First-principles data

Within r²SCAN, the Y-Au-Cu compound Y2AuCu in No. 26 is found to have a density of 7.983 g/cc, a mean distance to the closest neighbouring atom of 2.862 angstrom, a unit cell dimension a of 4.584 angstrom, a lattice parameter b of 5.499 angstrom, a lattice constant c of 7.235 angstrom and an average of the 7 shortest interatomic distances from the Y site of 3.012 angstrom. C6HI2N3O6 in C2 was studied in HSE06+D3, where its density equals 2.732 g/cc, its mean distance to the closest neighbouring atom equals 1.346 angstrom, its unit cell dimension a equals 10.49 angstrom, its lattice parameter b equals 8.245 angstrom, its lattice constant c equals 6.597 angstrom and its β (conventional cell) equals 98.04 °. MgCrH6 in R-3 was studied in GGA-PBEsol, where its density equals 2.797 g/cc, its mean distance to the closest neighbouring atom equals 1.741 angstrom, its unit cell dimension a equals 4.866 angstrom, its lattice constant c equals 7.153 angstrom and its average of the 2 shortest interatomic distances from the H site equals 1.704 angstrom. In experiments on SiO2 (P42/mnm), the density is 4.3 g/cm³ (stishovite) and a = 4.179, c = 2.665 Å (powder). Within HSE, stishovite (silica) in No. 136 is found to have a density of 4.293 g/cc, a mean distance to the closest neighbouring atom of 1.757 angstrom, a unit cell dimension a of 4.177 angstrom, a lattice constant c of 2.664 angstrom and a smallest separation between any silicon atom and another atom of 1.757 angstrom. Within HSE06+D3, GaAl3Ge4Se4 in No. 12 is found to have a density of 4.195 g/cc, a mean distance to the closest neighbouring atom of 2.439 angstrom, a unit cell dimension a of 13.41 angstrom, a lattice parameter b of 7.741 angstrom, a lattice constant c of 12.39 angstrom and a β (conventional cell) of 111.2 °. Within r²SCAN+rVV10, Sn3CuO4 (tin copper oxide) in No. 38 is found to have a density of 5.924 g/cc, a mean distance to the closest neighbouring atom of 2.052 angstrom, a unit cell dimension a of 3.905 angstrom, a lattice parameter b of 7.274 angstrom, a lattice constant c of 9.548 angstrom and an average of the 4 shortest interatomic distances from the Cu site of 1.935 angstrom. Within r²SCAN+D3(BJ), Sn3S2Se2Te2 in No. 164 (P3m1 ordering, 17% unlike pairs) is found to have a density of 5.665 g/cc, a mean distance to the closest neighbouring atom of 2.723 angstrom, a unit cell dimension a of 3.856 angstrom and a lattice constant c of 37.94 angstrom. Within r²SCAN, Sr2Ag2CuO2Se2 in I4/mmm is found to have a density of 6.520 g/cc, a mean distance to the closest neighbouring atom of 2.484 angstrom, a unit cell dimension a of 4.030 angstrom, a lattice constant c of 20.21 angstrom and an average of the 4 shortest interatomic distances from the Cu site of 2.015 angstrom.